Simulation summary

LDA+U gives a (1 1 0)-oriented surface of chalcopyrite GaCuSe$_2$ (t$_{film}$ = 7.9 Å) an electron affinity of 4.38 eV. When GaCuSe2 (I-42d) is measured, the electron affinity is 4 eV.

r²SCAN predicts that MoHfTi$_2$C$_4$ [#12] has a volume of 10.7 Å³/atom.

r²SCAN+D3(BJ) gives TiZrHfTe$_6$ [#8] an energy of formation of -0.95 eV/atom.

r²SCAN gives HfTaN [P4/nmm] a density of states within about 0.4 eV of the Fermi level of 0.416 states/eV per atom.

DFT-LDA gives Al$_4$NiCo$_5$Ta$_2$ [#139] (remark: doubtful: it includes the strain energy of another functional's geometry) an energy of formation of -0.54 eV/atom.

HSE gives the neutral point defect H$_{\mathrm{i}}$ in In$_2$Sc$_2$Y$_3$N$_7$ [#160] (42-atom supercell, referenced to the pure elements) (remark: doubtful: it includes the strain energy of another functional's geometry) a defect formation energy of 1.25 eV.

AM05 gives Sc4InSnC2 [P-6m2] (remark: doubtful: it includes the strain energy of another functional's geometry) an energy of formation of -0.66 eV/atom.

r²SCAN+D3(BJ) gives Ag$_5$Pd$_2$La$_4$ [#2] a density of states within about 0.4 eV of the Fermi level of 0.646 states/eV per atom.

GGA-PBEsol predicts that a (1 0 1)-oriented surface of Ti$_2$Sm$_2$O$_5$S$_2$ [#139] (t$_{film}$ = 7.5 Å) has a surface energy of 0.87 J/m2.

r²SCAN gives a neutral Cl vacancy (4-fold site) in KGeCl3 [P-1] (30-atom cell, from the pure elements) a defect formation energy of 2.88 eV.

r²SCAN predicts that ZnMg$_2$N$_2$ [#12] has a lattice constant a of 11.13 Å, a lattice constant b of 3.872 Å and a lattice constant c of 7.378 Å.

AM05 gives the point defect C$_{\mathrm{Co}}$ (site 2 of 5) in Co$_9$Fe [#187] (x_C = 11.1%) a density of states within about 0.4 eV of the Fermi level of 1.049 states/eV per atom, a spin polarisation near the Fermi level of -34.48 %, a net spin moment of the cell of 13.22 μB and a largest spin moment on one atom of 2.279 μB.

DFT-LDA gives a neutral Y-on-Zn antisite in Y3Zn2Ga [P4/mmm] (24-atom cell, from the pure elements) (remark: doubtful: it includes the strain energy of another functional's geometry) a defect formation energy of 1.50 eV.

r²SCAN gives a (0 0 1)-oriented surface of CuPSe [#62] (t$_{film}$ = 5.4 Å) a mean distance to the nearest neighbour of 2.177 Å, a distance between the film's outermost nuclei of 4.129 Å and a shortest distance between two atoms of 2.151 Å.

r²SCAN predicts that the (001) surface of ZrNiSi [I4/mmm] (6.5 Å film) has a density of states within about 0.2 eV of the Fermi level of 1.352 states/eV per atom.

GGA-PBEsol predicts that PtRh$_2$Ir [#123] has an energy of formation of -0.05 eV/atom.

r²SCAN gives a neutral Y vacancy (site 1 of 2) in Y3Sc4N7 [R-3m] (42-atom cell, from the pure elements) a defect formation energy of 9.10 eV.

r²SCAN gives the point defect Bi$_{\mathrm{Po}}$ in La$_2$PoH$_4$ [#166] (sublattice concentration 1/4) a lattice constant a of 4.115 Å, a lattice constant c of 24.70 Å, a mean distance from the doped site to its 14 nearest neighbours of 3.437 Å and a change in volume per atom of -0.079 %.

HISS predicts that the neutral point defect S$_{\mathrm{Te}}$ in a sheet of ordered GaTe$_{0.5}$S$_{0.5}$ (32-atom host supercell) has a computed widest gap near the Fermi level of 2.411 eV and a computed gap between filled and empty levels of 2.411 eV.

HSEsol predicts that the point defect Ca$_{\mathrm{Y}}$ (17-fold site) in YSi$_3$ [#139] (sublattice concentration 1/8) has a density of states within about 0.4 eV of the Fermi level of 0.279 states/eV per atom.

r²SCAN predicts that Si8C6SnGe [Pm] has an energy of formation of 0.17 eV/atom.

rev-vdW-DF2 gives monoclinic iridium(III) iodide [#12] (remark: doubtful) a mean electron mass of 0.77 m_e.

r²SCAN predicts that a neutral Zn interstitial in CsCdZn3As3 [Pmm2] (32-atom cell, from the pure elements) has a defect formation energy of 2.09 eV.

mBEEF gives a (11-20) film of LaY4Al2 (about 8 Å thick (on the ordered crystal's own axes)) a computed band gap of 0.00 eV.

HSE predicts that a (11$\bar{2}$0)-oriented surface of ScS [#194] (t$_{film}$ = 3.6 Å) (remark: doubtful: it includes the strain energy of another functional's geometry) has a surface energy of 0.83 J/m2.

HSE predicts that the point defect Ag$_{\mathrm{Cd}}$ in γ-H$_2$CdO$_2$ (sublattice concentration 1/6) (remark: doubtful) has a computed widest gap near the Fermi level of 2.183 eV. In experiments on H2CdO2 (P-3m1), the band gap is 4.45 eV (nanostructure, 40 nm, optical absorption).

GGA-PBEsol predicts that a (100) slab of Zr$_4$N$_5$ (≈11 Å thick, N → O substitution at the outermost N sites) has a density of states within about 0.2 eV of the Fermi level of 0.216 states/eV per atom.

mBEEF gives Cd$_{16}$Al$_2$Mg$_3$Te$_{21}$ [#8] (well-separated dopants) (remark: doubtful: it includes the strain energy of another functional's geometry) an interaction energy of the pair (negative for attraction) of 0.200 eV.

GGA-PBEsol gives a neutral Cd interstitial in CdSnCl6 [R-3] (32-atom cell) a computed widest gap near the Fermi level of 1.130 eV and a computed gap between filled and empty levels of 0.821 eV.

HSE gives the (100) surface of SrAu3Sn2 [C2/m] (8.3 Å film) a work function of 3.94 eV.

rVV10 predicts that a sheet of V2CdBr6 [C2/m] (1 layer) (remark: not the ground state) has an electron affinity of 3.87 eV.

r²SCAN gives the (100) surface of NiSb2O6 [P42/mnm] (4.7 Å film) a largest spin moment on one atom of 1.670 μB.